formula  space group  case  functional  bulk elastic modulus [GPa]  lab value
AuCu3-type YIn$_{3}$  Pm$\bar{3}$m  -  PBE  54  -
rhombohedral Hg4SSeTe2  R3m  -  PET-OMAD-S (machine-learned potential)  45  -
monoclinic Au1 Na1 O4 Sc2  C2/m, no. 12  -  SevenNet-0 (machine-learned potential)  116  -
GeSnSTe  R3m  -  MACE-MPA-0 (machine-learned potential)  35  -
CaF2-type PtGa$_{2}$  -  -  PET-OMat-S (machine-learned potential)  93  -
BaSe (barium selenide)  Fm$\bar{3}$m  using the BaS cell parameters  WC  62  unstrained BaSe (Fm-3m): bulk modulus = 43.4 GPa
Ba$_{2}$BiVO$_{6}$  Pm  -  MACE-MPA-0 (machine-learned potential)  56  -
PdP2  C2/c  -  SevenNet-l3i5 (machine-learned potential)  78  -
FeCo$_{2}$Pd  P4mm  -  PET-OMat-S (machine-learned potential)  166  -
Fe2Co3Pt7Ni2  P4mm  -  SevenNet-0 (machine-learned potential)  208  -
TaNb$_{3}$Sb$_{4}$  Pmm2  -  MACE-MPA-0+D3(BJ) (machine-learned potential)  168  -
SnS  P63/mmc  -  r²SCAN+rVV10  53  SnS (alpha): bulk modulus = 36.6 GPa
WZr$_{3}$Si$_{4}$  Pm  -  PET-MAD-S 1.6 (machine-learned potential)  158  -
Fe$_{2}$GeSi  P$\bar{6}$m2  -  MACE-MPA-0 (machine-learned potential)  155  -
Cu$_{3}$Al$_{2}$S$_{6}$  R3  -  SevenNet-l3i5 (machine-learned potential)  46  -
Al5P3Sb2  R3m  -  PET-OMat-S (machine-learned potential)  63  -
Cs$_{3}$ClBr$_{2}$  P$\bar{6}$m2  -  PBEsol+D3(BJ)  15  -
YLaAl$_{2}$O$_{6}$  P$\bar{3}$m1  -  PBE  156  -
GaAlAs$_{2}$  P3m1  -  PBE  64  -
AlIn$_{3}$PSb$_{3}$  R3m  using the AlIn$_{3}$AsSb$_{3}$ cell parameters  PET-OMat-S+D3(BJ) (machine-learned potential)  43  -
pyrite-type platinum diarsenide  -  -  r²SCAN  151  bulk modulus = 220 GPa (high-pressure equation of state)
Ba$_{2}$ZrPbO$_{6}$  P4/mmm  -  SevenNet-0 (machine-learned potential)  120  -
Sc$_{5}$InN$_{6}$  P4/mmm  -  PBEsol  206  -
VGa$_{2}$  P6$_{2}$22  -  MACE-MPA-0 (machine-learned potential)  123  -
rock salt gallium nitride  Fm$\bar{3}$m  -  PET-OMAD-S (machine-learned potential)  247  bulk modulus = 208 GPa (NaCl type, high-pressure phase, equation-of-state fit, high-pressure X-ray diffraction)
hcp titanium  -  -  PBE  111  bulk modulus = 108.4 GPa (α (hcp), 293 K)
TiWCu$_{4}$  F$\bar{4}$3m  -  EAM (force field)  154  -
Ga$_{3}$AlN$_{4}$  Pm  -  PBEsol  192  -
Cs$_{2}$Na$_{2}$PBr  P4mm  -  PBE  12  -
face-centered cubic ruthenium  -  -  SevenNet-l3i5 (machine-learned potential)  318  Ru (hcp, P63/mmc): bulk modulus = 320.8 GPa
FePdPtNi  Pmmm  -  PET-OMat-S (machine-learned potential)  139  -
MgB2  P6/mmm  on the lattice of HoB2  r²SCAN  62  unstrained MgB2 (hexagonal MgB2 (AlB2 type), P6/mmm): bulk modulus = 155 GPa (powder, 300 K, synchrotron x-ray diffraction in diamond anvil cell)